Simulation summary

Within revTPSS, orthorhombic LaRhO3 is found to have a lattice parameter along the a axis of 5.813 Å, a unit cell dimension b of 7.898 Å and a unit-cell edge length c of 5.445 Å. As measured, it has a = 5.7, b = 7.897, c = 5.524 Å (294 K, diffraction, on the paper's own axes).
Within vdW-DF-cx, ilmenite CoTiO3 is found to have a lattice parameter along the a axis of 5.004 Å and a unit-cell edge length c of 13.836 Å. Experiment gives it a = 5.06, c = 13.892 Å (single crystal, 100 K, single-crystal X-ray diffraction).
delafossite CuAlO2 [R-3m] was studied in DFT (PBE), where its lattice parameter along the a axis equals 2.882 Å and its unit-cell edge length c equals 17.094 Å. Experimentally, CuAlO2 (R-3m) has a = 2.86, c = 16.94 Å (3-layer polytype, powder).
orthorhombic AgVO2(IO3)2 [Pccn] was studied in DFT (LDA), where its lattice parameter along the a axis equals 10.288 Å, its unit cell dimension b equals 17.156 Å and its unit-cell edge length c equals 13.789 Å.
β-PdH was studied in DFT (r2SCAN), where its lattice parameter along the a axis equals 4.101 Å. Experiment gives it a = 4.1 Å (NaCl type, approximate value).
CsOs2O6 [Fd-3m] was studied in vdW-DF-cx, where its lattice parameter along the a axis equals 10.163 Å. As measured, it has a = 10.148 Å (beta-pyrochlore, cubic, 300 K, powder XRD).
Within r²SCAN0, B20 MnSi [P2_13] is found to have a lattice parameter along the a axis of 4.805 Å. In the lab, it shows a = 4.56 Å (cubic).
tetragonal PbTiO3 [P4mm] was studied in r²SCAN+D4, where its lattice parameter along the a axis equals 3.854 Å and its unit-cell edge length c equals 4.357 Å. In the lab, it shows a = 3.896, c = 4.144 Å (tetragonal perovskite, 298 K).
Bi2MnTe4 [R-3m] was studied in LAK, where its lattice parameter along the a axis equals 4.443 Å and its unit-cell edge length c equals 43.426 Å. In the lab, it shows a = 4.309, c = 40.679 Å (10 K, neutron powder diffraction).
monoclinic Bi2Hg3S2Cl8 [C2/m] was studied in vdW-DF-cx, where its lattice parameter along the a axis equals 12.983 Å, its unit cell dimension b equals 7.418 Å, its unit-cell edge length c equals 9.286 Å and its interaxial angle β equals 117.37 deg. As measured, it has a = 12.938, b = 7.383, c = 9.261 Å (on the paper's own axes).
Within BEEF-vdW, spinel ZnFe2O4 is found to have a lattice parameter along the a axis of 8.547 Å. Measurements on ZnFe2O4 (Fd-3m) find a = 8.442 Å (spinel, powder, fine-grained, crystallites about 60 nm).
beta-MnS [F-43m] was studied in optB86b-vdW, where its lattice parameter along the a axis equals 5.434 Å. As measured, it has a = 5.611 Å (zincblende).